Simulation summary

Within r2SCAN meta-GGA, Nb3B4 (Immm, orthorhombic) (+1% biaxial strain in the (100) plane) is found to have a mean density of states in a window of roughly ±0.2 eV centred on EF of 0.287 states/eV per atom, an E_strain of 3.916 meV atom⁻¹ and an avg. in-plane stress (+ = tension) of 5.859 GPa.

Y3Ni2MnAl3 (P-62m) (-2.25% biaxial strain in the (0001) plane) was studied in r2SCAN meta-GGA, where its mean density of states in a window of roughly ±0.2 eV centred on EF equals 0.588 states/eV per atom, its spin polarization near the Fermi level equals 13.95 % and its largest on-site spin moment equals 3.202 μ_B.

Within HSE06+D3, C8H10 (P2_1/c, monoclinic) (at 2 GPa) (remark: doubtful) is found to have a harmonic mean of the directional hole effective masses of 3.639 m₀.

Sc4RhCu2Pb (R-3m, rhombohedral) was studied in PET-OMat-S (machine-learned potential), where its mean atomic volume equals 19 Å³/atom.

VSe5 (Cmcm, orthorhombic) (spins alternating (001) planes) was studied in rev-vdW-DF2, where its mean atomic volume equals 24 Å³/atom.

Cs2PdSe2 (Immm, orthorhombic) was studied in r2SCAN meta-GGA, where its mean atomic volume equals 33 Å³/atom.

Zr3Ti2Si3 (Cmcm) (+1% biaxial strain in the (100) plane) was studied in r2SCAN meta-GGA, where its mean density of states in a window of roughly ±0.4 eV centred on EF equals 0.824 states/eV per atom.

CaLaRu4Ge4 (P4/mmm, tetragonal) (on the lattice of CaLaCo4Ge4) was studied in HSE03, where its theoretical Eg equals 0.0 eV.

Within HSE06 hybrid DFT, LuNi2Ge2 (I4/mmm, tetragonal) (on the lattice of UNi2Ge2) is found to have a mean density of states in a window of roughly ±0.4 eV centred on EF of 0.417 states/eV per atom.

Within PET-OMat-S (machine-learned potential), CrCu3 (Pmmn, orthorhombic) (remark: not the ground state) is found to have a B0 of 115 GPa.

Y2CoIr2Pd (C2/m, monoclinic) was studied in HSE06 hybrid DFT (remark: not the ground state), where its total magnetic moment per atom equals 0.4 Bohr magnetons per atom.

PdTa2Te5Se (Cm, monoclinic) was studied in r2SCAN meta-GGA, where its mean density of states in a window of roughly ±0.2 eV centred on EF equals 0.204 states/eV per atom.

SrAg4Sb4 (I4/m, tetragonal) was studied in PET-OMAD-S (machine-learned potential) (remark: without LO-TO splitting), where its highest phonon wavenumber at q = 0 (without LO–TO splitting) equals 193 1/cm.

Within MS0, TiMnRh2 (P4/mmm, tetragonal) (remark: not the ground state; doubtful: it includes the strain energy of another functional's geometry) is found to have an enthalpy of formation of -0.7 eV/atom.

TiZr8 (P6/mmm) was studied in v2-sregTM, where its theoretical Eg equals 0.0 eV.

Ti2Ru (P-3m1, trigonal) was studied in r2SCAN meta-GGA, where its total magnetic moment per atom equals 0.4 Bohr magnetons per atom.

CsHgZnSe2 (Cmme) was studied in DFT (PBEsol), where its lowest q = 0 optical phonon frequency ν_opt (minus sign if imaginary) equals -109.0 1/cm.

Within r2SCAN meta-GGA, Sn6Ge7C3 (Pm, monoclinic) is found to have a mean atomic volume of 24 Å³/atom.

Bi2WO6 (Aea2) (-2% biaxial strain in the (100) plane) was studied in r2SCAN meta-GGA, where its mean atomic volume equals 14 Å³/atom. Measurements on unstrained Bi2WO6 (Pca21) find a volume of 13.55 Å³/atom (diffraction).

Within r2SCAN meta-GGA, Ba3Sr3Pb2SbGe3 (C2, monoclinic) (+2% biaxial strain in the (010) plane, other dimensions held) is found to have a mean nearest-neighbour distance of 3.217 Å, a shortest Ge–neighbor distance in the first coordination shell of 2.909 Å and a maximum first-shell bond length around germanium of 2.935 Å.

PdCu6Ge (P-6m2, hexagonal) was studied in SevenNet-l3i5 (machine-learned potential), where its B0 equals 145 GPa.

Al2B2NAs3 (Amm2, orthorhombic) was studied in optB88-vdW, where its mean atomic volume equals 16 Å³/atom.

Within DFT (PBEsol), ordered Co3Al0.5Ga0.5 (P4/mmm, tetragonal) (+1.5% biaxial strain in the (110) plane, other dimensions held) (remark: doubtful) is found to have an E_strain of 6.613 meV atom⁻¹.

wolframite InNbO4 (+2% biaxial strain in the (001) plane) was studied in DFT (PBEsol), where its harmonic mean of the directional hole effective masses equals 1.987 m₀, its E_strain equals 7.437 meV atom⁻¹ and its avg. in-plane stress (+ = tension) equals 5.083 GPa.

In2S3 (R-3c, rhombohedral) (-0.75% uniaxial strain along [0001]) was studied in HSE06 hybrid DFT, where its a equals 6.599 Å, its unit cell dimension c equals 17.53 Å, its mass density equals 4.910 g/cc, its mean nearest-neighbour distance equals 2.557 Å, its shortest S–neighbor distance in the first coordination shell equals 2.557 Å and its maximum first-shell bond length around sulfur equals 2.704 Å. Measurements on unstrained In2S3 (R-3c) find a = 6.561, c = 17.57 Å (diffraction). Measurements on unstrained In2S3 (β, I41/amd) find a density of 4.63 g/cm³ (300 K).

Within r²SCAN+D3(BJ), VSnNbS6 (Cm) is found to have a total magnetic moment per atom of 0.2 Bohr magnetons per atom.

YNiSb (F-43m, cubic) was studied in GW (G₀W₀@PBE), where its theoretical Eg equals 0.9 eV.

SbAs3Te6 (P2_1/m, monoclinic) was studied in PET-MAD-S 1.6 (machine-learned potential), where its enthalpy of formation equals 0.0 eV/atom.

Ta2Mo3C2N3 (P3m1, trigonal) was studied in PBEsol+DMFT, where its largest local d moment surviving at long times in the paramagnet equals 0.056 μ_B, its largest instantaneous d-electron local moment equals 1.706 μ_B and its mass enhancement m*/m equals 1.071.

Cd2GeSe4 (I-42m, tetragonal) was studied in DFT (PBEsol) (remark: without LO-TO splitting), where its highest phonon wavenumber at q = 0 (without LO–TO splitting) equals 280 1/cm.

Mn5Ga2Ge (I-4m2) was studied in HSE06 hybrid DFT (remark: not the ground state), where its mean atomic volume equals 17 Å³/atom.

Within r2SCAN meta-GGA, Fe12NiPd3 (Pm-3m) (on the lattice of Fe12Co3Ni) is found to have a mean nearest-neighbour distance of 2.434 Å and a mean distance d_avg of the 8 nearest atoms from the Pd site of 2.479 Å.